Calculated properties

According to PET-MAD-S 1.6 (machine-learned potential), Mg4RhPd2Au in R-3m (remark: without LO-TO splitting) has a highest phonon wavenumber at q = 0 (without LO–TO splitting) of 297 cm^-1.
According to r²SCAN, PtNi2Al3 in P4/mmm has a density of 8.609 g/cm3, an average nearest-neighbor distance ⟨dNN⟩ of 2.515 Å, an a-axis lattice constant of 2.934 Å, a unit-cell edge length c of 8.813 Å and a ⟨d⟩ from the Pt site to its 12 NNs of 2.737 Å.
According to PET-OMAD-S (machine-learned potential), K2YBiS4 in P2/m (+2.25% uniaxial strain along [100], other dimensions held) has a strain-induced change in total energy of 3.414 meV per atom and a tension-positive uniaxial stress of 1.847 GPa.
According to Hartree-Fock+SOC, Tl2BaSn2Te4 in C2/m (-3% uniaxial strain along [010]) has a theoretical direct gap Eg,dir of 4.377 eV.
According to mBEEF, FrTlIBr in P2/m has an enthalpy of mixing ΔH_mix from the R-3m end members FrTlBr2 and FrTlI2 of 13.88 meV per atom.
According to LDA, KNaCa2F2Br4 in Amm2 has a me* of 0.37 m_0.
At the WC level, Sc2AlN3 in P-3m1 (+2.4% biaxial strain in the (0001) plane) shows a theoretical direct gap Eg,dir of 1.763 eV.
At the GGA-PBEsol level, KCs4CuO2Se in P4/mmm (remark: doubtful) shows an orientationally averaged electronic relative permittivity εr,∞ of 3.661 and a direction-averaged n(0) of 1.913.
According to GGA-PBEsol, InGa5As3Sb3 in P3m1 (+2.4% biaxial strain in the (0001) plane, other dimensions held) (remark: without LO-TO splitting) has a highest phonon wavenumber at q = 0 (without LO–TO splitting) of 242 cm^-1.
According to BEEF-vdW, In2Bi2Se5 in P-3m1 has a VRH shear modulus G of 11.85 GPa, a Young's modulus (Voigt–Reuss–Hill average) of 29.35 GPa, a C11 of 57.23 GPa, a C12 of 18.63 GPa, a C13 of 9.04 GPa and a C33 of 16.09 GPa.
According to GGA-PBEsol, ScAuO2 in R-3m (+2% biaxial strain in the (0001) plane) has a volume of 13.9 Å3/atom.
According to HSE06, low-temperature orthorhombic NaCN in Pmmn has a density of 1.675 g/cm3, an average nearest-neighbor distance ⟨dNN⟩ of 1.609 Å, an a-axis lattice constant of 3.640 Å, a lattice parameter b of 5.498 Å, a unit-cell edge length c of 4.856 Å and a ⟨d⟩ from the Na site to its 8 NNs of 2.705 Å. In the lab, it shows a = 3.622, b = 5.447, c = 4.829 Å (5 K, powder diffraction, on the paper's own axes). In the lab, NaCN (Fm-3m) shows a density of 1.6 g/cm³ (298 K).
According to GGA-PBEsol, ordered Sn0.5Si0.5O2 in I4_1/a has a volume of 9.8 Å3/atom.
At the r²SCAN level, Ba2AlNbO6 in Fm-3m (at 1.5 GPa) shows an a-axis lattice constant of 7.954 Å, a density of 6.476 g/cm3, an average nearest-neighbor distance ⟨dNN⟩ of 2.141 Å, a shortest bond length from Al to its first coordination sphere of 1.967 Å, a largest Al–ligand distance in the first coordination shell of 1.967 Å and a volume change of -0.831 %.
At the GGA-PBEsol level, Zr3IrGa5 in P-62m shows a C33 of 228.6 GPa, a C44 of 108.2 GPa, a VRH Poisson's ratio of 0.271, a longitudinal acoustic velocity (polycrystalline average) of 5.228 km s⁻¹, a vt (polycrystal) of 2.929 km s⁻¹ and a Debye characteristic temperature from elastic data of 377.6 K.
At the GGA-PBEsol level, Mg2PbGeAs4 in I-4 (remark: doubtful: the gap is so narrow that the bands may be inverted) shows a me* of 0.03 m_0.
At the GGA-PBEsol level, MnFeIn2 in P4/mmm shows a volume of 16.2 Å3/atom.
At the PET-OMat-S (machine-learned potential) level, Li2Na2SeTe in P4mm shows a minimum optical phonon frequency ω_min at the Γ point (imaginary modes negative) of -149.2 cm^-1.
According to r2SCAN+D3(BJ), MgAcGeBr in R-3m (at 0.5 GPa) has a volume of 30.1 Å3/atom.
At the HSE12s level, WSi in P2_13 (remark: without LO-TO splitting) shows a highest phonon wavenumber at q = 0 (without LO–TO splitting) of 454 cm^-1.
According to GGA-PBEsol, Pb2Sn2SSe3 in Pmm2 (remark: without LO-TO splitting) has a highest phonon wavenumber at q = 0 (without LO–TO splitting) of 179 cm^-1.
According to GGA-PBEsol, Sn5Pb3O12 in P1 has a me* of 1.15 m_0.
According to GGA-PBEsol, YScCu2Ge2 in P3m1 (on the lattice of YScAu2Ge2) has a theoretical energy gap of 0.00 eV.
According to GGA-PBEsol, Zn3SeTe2 in I-4m2 has a bulk modulus K of 55 GPa.